Calculated properties

Ca5Ag (P4/mmm) was studied in r²SCAN+SOC, where its volume equals 36.7 Å³ per atom.

Within BLYP, BaSr2Zn (P4/mmm) is found to have a volume of 45.8 Å³ per atom.

Zr3Al3Si2C4 (P-3m1) was studied in DFT-r2SCAN, where its volume equals 13.7 Å³ per atom.

Within DFT-r2SCAN, LiYSe2 (P4/mmm) is found to have a formation energy of -1.90 eV per atom.

Hg3SeTe2 (P6_3mc) was studied in DFT-HSE06 (remark: doubtful: it includes the strain energy of another functional's geometry), where its formation energy equals -0.27 eV per atom.

InGa2P2As (Cm) was studied in DFT-r2SCAN, where its formation energy equals -0.45 eV per atom.

Within mBEEF, Al3P2Sb (P3m1) (uniaxial strain ε = -0.8% along [11-20]) is found to have a volume of 23.0 Å³ per atom.

NbPt (P4/mmm) was studied in TM, where its density of states within about 0.4 eV of the Fermi level equals 0.617 states/eV per atom.

In experiments on CuBr (F-43m) at ambient pressure, the volume is 23.09 Å³/atom (diffraction). zinc-blende CuBr (external pressure of 2 GPa) was studied in DFT-PBEsol, where its volume equals 21.1 Å³ per atom.

Within DFT (LDA), TlInPd2F6 (Fm-3m) is found to have a bulk modulus of 104 GPa.

Within DFT-PBEsol, MgSbS2Br (C2/m) is found to have a volume of 22.7 Å³ per atom.

ZrTa2C (Cmmm) (+1% biaxial strain in the (001) plane) was studied in DFT-r2SCAN, where its volume equals 16.5 Å³ per atom.

Within DFT (LDA), Tl2HSI (P4mm) (remark: without LO-TO splitting) is found to have a highest zone-center phonon of 2484 cm⁻¹.

Within MS-B86bl, Ti2TaBi (P4/mmm) is found to have a formation energy of -0.13 eV per atom.

Mg2CdZnO4 (P-4m2) (at 8 GPa) was studied in DFT-PBEsol, where its calculated smallest direct gap equals 1.415 eV.

Fe6BSi2 (P-62m) was studied in DFT-PBEsol, where its longitudinal speed of sound in a polycrystal equals 7.048 km/s, its transverse speed of sound in a polycrystal equals 3.739 km/s and its elastic Debye temperature equals 570.3 K.

LuSc2N (R-3m) was studied in DFT-PBEsol, where its volume equals 18.3 Å³ per atom.

Within DFT-PBEsol, YHOSe (P2_1/m) is found to have a formation energy of -2.03 eV per atom.

AgIrS2 (R-3m) was studied in rSCAN (remark: doubtful: it includes the strain energy of another functional's geometry), where its formation energy equals -0.41 eV per atom.

Ca3PBr3 (Pm-3m) was studied in r²SCAN+D3(BJ), where its static dielectric constant equals 9.9.

Heusler ScCu2In (Fm-3m) ((001)-plane biaxial strain: +2%, cell clamped out of plane) was studied in DFT-HSE06, where its calculated band gap equals 0.00 eV.

Sn2PdTeS4Se (P1) was studied in rVV10, where its volume equals 24.0 Å³ per atom.

Within DFT-r2SCAN, LuAgSSe (R-3m) is found to have a lattice constant a of 4.321 Å, a lattice constant c of 33.36 Å, a density of 7.277 g/cm³ and a mean distance to the nearest neighbour of 2.681 Å.

Cu2MgSnSe4 (I-42m) was studied in DFT-r2SCAN, where its lowest optical phonon at the zone centre (negative if imaginary) equals 57.20 cm⁻¹.